At the DFT (r2SCAN) level, Gd6Ga2CO in Fm-3m shows a cell volume per atom of 22.6 Å³/atom. As measured, unstrained ZnO (P63mc) has a volume of 11.90 Å³/atom (293 K, diffraction). At the Tersoff (force field) level, ZnO (zinc oxide) (-3% isotropic strain within the (10-10) plane) shows a cell volume per atom of 11.6 Å³/atom.